{"formula": "GaCuO2", "sg": "R-3m", "case": "on the lattice of AuCuO2", "xc": "HISS+SOC", "computed smallest direct gap [eV]": 2.766, "experiment": "GaCuO2 (Pna21): optical gap 1.47 eV (at an unstated temperature, by diffuse reflectance, on a powder)"}
{"formula": "O6SbSr2Ta", "sg": "C2/m", "case": "under an applied pressure of 6 GPa", "xc": "HSE06@PBE", "computed smallest direct gap [eV]": 2.388}
{"formula": "BBrClI", "sg": "P2_1/m", "xc": "GW (G0W0@HSE06)", "computed smallest direct gap [eV]": 6.754}
{"formula": "C26H26S2", "sg": "P-1", "case": "under an applied pressure of 4 GPa", "xc": "mTASK", "computed smallest direct gap [eV]": 2.759}
{"formula": "HgMg2Te3", "sg": "Imm2", "xc": "DFT (LDA)", "computed smallest direct gap [eV]": 1.119}
{"formula": "AuF6Rb", "sg": "R-3", "case": "+1% equibiaxial strain in (0001), other strain components zero", "xc": "DFT-HSE06", "computed smallest direct gap [eV]": 4.568}
{"formula": "Nb2O6Pb", "sg": "C2/c", "xc": "evGW0@r²SCAN", "computed smallest direct gap [eV]": 4.471}
{"formula": "Sr2SnTe3", "sg": "P-3m1", "xc": "GW (G0W0@r²SCAN)", "computed smallest direct gap [eV]": 2.138}
{"formula": "Al2O7Si2", "sg": "P2_1/c", "xc": "DFT-HSE06", "computed smallest direct gap [eV]": 7.119}
{"formula": "C4Cl6", "sg": "C2/m", "xc": "HSE06+D3(BJ)", "computed smallest direct gap [eV]": 5.649, "hole mass (harmonic mean over directions) [m_e]": 2.173}
{"formula": "F3P", "sg": "P6_3", "case": "under an applied pressure of 2 GPa", "xc": "HSE06+D3(BJ)", "computed smallest direct gap [eV]": 7.522}
{"formula": "Pb2Si13Sn", "sg": "P-42m", "xc": "DFT-HSE06", "computed smallest direct gap [eV]": 0.279}
{"formula": "H8PbSr2", "sg": "C2/m", "xc": "DFT-HSE06", "computed smallest direct gap [eV]": 2.450}
{"formula": "Bi2IInS4", "sg": "C2/m", "case": "-3% (001) biaxial strain", "xc": "DFT-PBEsol", "computed smallest direct gap [eV]": 1.535}
{"formula": "moissanite-6H (CSi)", "case": "under +5.4% shear between [11-20] and [1-100]", "xc": "DFT-HSE06", "computed smallest direct gap [eV]": 3.959, "hole mass (harmonic mean over directions) [m_e]": 0.604, "energy relative to the unstrained cell [meV/atom]": 19.26, "shear stress [GPa]": 11.12, "experiment": "CSi (6H, P63mc): hole mass 1 m_e (p-type, Hall measurements); unstrained CSi (3C, F-43m): smallest direct gap 6.0 eV (298 K)"}
{"formula": "Sn4S6SeTe", "sg": "R3m", "case": "+5.4% shear strain between [11-20] and [0001]", "xc": "DFT-HSE06", "computed smallest direct gap [eV]": 0.883, "energy relative to the unstrained cell [meV/atom]": 5.972, "shear stress [GPa]": 1.375}